Simulation summary

YSeH (P-6m2), +0.8% uniaxial strain along [11-20]
functional: AM05
V/N: 16.3 Å3/atom

wurtzite AlN (P63mc), +1.5% uniaxial strain along [1-100]
functional: DFT-PBEsol
V/N: 10.5 Å3/atom
measured: unstrained AlN (P63mc): volume = 10.43 Å³/atom (diffraction)

BP (Fm-3m)
functional: SevenNet-l3i5 (machine-learned potential)
V/N: 10.7 Å3/atom
measured: BP (F-43m): volume = 11.68 Å³/atom (diffraction)

AlB2-type MgB2 (P6/mmm), 5 GPa
functional: DFT-r2SCAN
V/N: 9.3 Å3/atom
measured: MgB2 (P6/mmm) at ambient pressure: volume = 9.68 Å³/atom (diffraction)

trigonal Mg3Sb2, 4 GPa
functional: DFT-PBEsol
V/N: 23.9 Å3/atom
measured: Mg3Sb2 (P-3m1) at ambient pressure: volume = 26.18 Å³/atom (diffraction)

quartz-type GeO2
functional: DFT (LDA)
V/N: 12.8 Å3/atom
measured: volume = 13.53 Å³/atom (diffraction)

B2 RuAl
functional: DFT-PBE
V/N: 13.5 Å3/atom
measured: volume = 13.39 Å³/atom (diffraction)

TiN
functional: DFT-r2SCAN
V/N: 9.5 Å3/atom
measured: volume = 9.51 Å³/atom (diffraction)

Cu (Fm-3m), +1.6% biaxial strain in the (001) plane
functional: RPBE
V/N: 12.5 Å3/atom
measured: unstrained Cu (Fm-3m): volume = 11.81 Å³/atom (diffraction)

trigonal SiC (P3m1), 5 GPa
functional: GFN1-xTB (tight binding)
V/N: 11.0 Å3/atom
measured: SiC (24-layer polytype, R3m) at ambient pressure: volume = 10.37 Å³/atom (diffraction)

Ti2CGa MAX phase
functional: DFT-r2SCAN
V/N: 13.6 Å3/atom

trigonal YGaN2 (P3m1)
functional: DFT-PBEsol
V/N: 14.6 Å3/atom

WC-type MoN (P-6m2)
functional: SevenNet-0 (machine-learned potential)
V/N: 10.3 Å3/atom
measured: MoN (P63mc): volume = 10.01 Å³/atom (diffraction)

monoclinic Ca6As2PI3 (C2/m)
functional: PET-OMAD-S (machine-learned potential)
V/N: 29.4 Å3/atom

cubic KCaF3
functional: PBE+D3
remark: doubtful
V/N: 16.5 Å3/atom

tetragonal B2AsSb (P-4m2)
functional: PET-MAD-S 1.6 (machine-learned potential)
V/N: 15.8 Å3/atom

NbRuAgAl (I-4m2)
functional: PET-OMat-S (machine-learned potential)
V/N: 16.1 Å3/atom

tetragonal Ga3P2Sb (I-4m2)
functional: DFT (LDA)
V/N: 22.1 Å3/atom

hcp Y (P63/mmc), at 1 GPa
functional: PET-OMAD-S (machine-learned potential)
V/N: 30.5 Å3/atom
measured: Y (P63/mmc) at ambient pressure: volume = 33.01 Å³/atom (diffraction)

L12 LiAl3
functional: DFT-PBE
V/N: 16.4 Å3/atom

cubic LiPtAl2 (Fm-3m)
functional: PET-OMAD-S (machine-learned potential)
V/N: 13.8 Å3/atom
measured: volume = 13.44 Å³/atom (diffraction)

CrB-type NbB
functional: DFT-PBE
V/N: 11.6 Å3/atom
measured: volume = 11.39 Å³/atom (diffraction)

hR3-CaSi2, uniaxial [1-100] strain of +1.2%
functional: DFT-PBEsol
V/N: 22.0 Å3/atom
measured: unstrained CaSi2 (P-3m1): volume = 22.25 Å³/atom (diffraction)

tetragonal GeSi7 (P-4m2)
functional: PET-OMat-S (machine-learned potential)
V/N: 20.8 Å3/atom